Crystal  Symmetry  observed  Theory  Remark  Result
Sn$_5$VO$_3$  P2$_1$, monoclinic  -  r²SCAN  -  largest atomic magnetic moment 0.68 μB; μ_0M_s 0.00 T; magnitude of the spin polarisation of the Fermi-level density of states 0.00 %; energy by which FM order is favored over the best competing order -7 meV per magnetic atom
NiSc4N3  P63/mmc  -  r²SCAN  the magnetic order is undecided  largest atomic magnetic moment 0.23 μB; μ_0M_s 0.00 T; magnitude of the spin polarisation of the Fermi-level density of states 0.00 %; energy by which FM order is favored over the best competing order -2 meV per magnetic atom
Mn$_2$PdO$_6$  P$\bar{3}$1m, trigonal  -  r2SCAN+U  -  largest atomic magnetic moment 2.51 μB; μ_0M_s 0.00 T; energy by which FM order is favored over the best competing order -27 meV per magnetic atom
YAg$_3$Pd$_3$O$_8$  R$\bar{3}$m, rhombohedral  -  r2SCAN+rVV10  -  largest atomic magnetic moment 0.22 μB; μ_0M_s 0.00 T; magnitude of the spin polarisation of the Fermi-level density of states 0.00 %; energy by which FM order is favored over the best competing order -11 meV per magnetic atom
tetragonal SrTcO$_3$  -  SrTcO3 (perovskite, Pnma): ordered moment 1.9 μB (powder, for Tc, earlier experiment)  r²SCAN  -  largest atomic magnetic moment 1.49 μB; μ_0M_s 0.00 T; energy by which FM order is favored over the best competing order -369 meV per magnetic atom
KCoMn$_2$O$_6$  P$\bar{3}$1m, trigonal  -  r2SCAN+U  the magnetic order is undecided  largest atomic magnetic moment 2.67 μB; μ_0M_s 0.52 T; energy by which FM order is favored over the best competing order 0.0 meV per magnetic atom
BaCo(SO$_4$)$_2$  R$\bar{3}$, rhombohedral  -  r2SCAN+U  the magnetic order is undecided  largest atomic magnetic moment 2.66 μB; μ_0M_s 0.22 T; energy by which FM order is favored over the best competing order 0.0 meV per magnetic atom
CaDy$_3$CrMn$_3$B$_{16}$  Pm, monoclinic  -  r²SCAN  4f moments left out  largest atomic magnetic moment 2.07 μB
Co$_2$Pt  I4/mmm, tetragonal  -  r²SCAN  -  largest atomic magnetic moment 2.15 μB; μ_0M_s 1.35 T; magnitude of the spin polarisation of the Fermi-level density of states 75 %; energy by which FM order is favored over the best competing order 47.5 meV per magnetic atom
MgFeGe(PO$_4$)$_3$  R3c, rhombohedral  -  r2SCAN+U  -  largest atomic magnetic moment 3.98 μB; μ_0M_s 0.00 T; energy by which FM order is favored over the best competing order -18 meV per magnetic atom
Cu$_2$FeRhO$_4$  P2/m, monoclinic  -  r2SCAN+U  -  largest atomic magnetic moment 3.98 μB; μ_0M_s 0.00 T; energy by which FM order is favored over the best competing order -8 meV per magnetic atom
La$_4$Ir$_6$O$_{19}$  I23, cubic  -  GGA-PBEsol  the magnetic order is undecided  largest atomic magnetic moment 0.18 μB; μ_0M_s 0.02 T; magnitude of the spin polarisation of the Fermi-level density of states 10 %; energy by which FM order is favored over the best competing order 0.0 meV per magnetic atom